## PbSe3Sn3Te (Amm2, orthorhombic)
DFT (PBEsol) results
volume: 28.2 Å³/atom

## MgMn4S3Se2 (R3m, rhombohedral), with the lattice vectors of MgCd4S3Se2
r2SCAN meta-GGA results
mean distance to the nearest neighbour: 2.546 Å
mean distance from the Mn site to its 4 nearest neighbours: 2.578 Å

## Mg3Nb6O11 (P-3m1, trigonal), (10-10) in-plane biaxial strain of -0.75%
DFT (PBEsol) results
volume: 11.6 Å³/atom
experimental value: unstrained Mg3Nb6O11 (P-3m1): volume 11.80 Å³/atom (diffraction)

## S2Te2VW (P-6m2, hexagonal), antiferromagnetic order between adjacent (10-10) planes
rev-vdW-DF2 results
density: 7.469 g/cm³
mean distance to the nearest neighbour: 2.558 Å

## CdPb3S3Se (R3m), on the lattice of MgPb3S3Se
HSE06 hybrid DFT results
calculated band gap: 0.87 eV

## Au3O6Sc (P-1, triclinic)
r2SCAN meta-GGA results
remark: doubtful: two programs disagree under PBEsol
hole mass (harmonic mean over directions): 2.300 m_e

## Co7Fe (Pmmm, orthorhombic)
BLYP results
density of states within about 0.2 eV of the Fermi level: 1.051 states/eV per atom
spin polarisation near the Fermi level: -70.88 %
largest spin moment on one atom: 2.606 μB

## Co5Ni3 (Cmmm, orthorhombic)
WC results
density of states within about 0.2 eV of the Fermi level: 1.091 states/eV per atom
spin polarisation near the Fermi level: -72.09 %
largest spin moment on one atom: 1.720 μB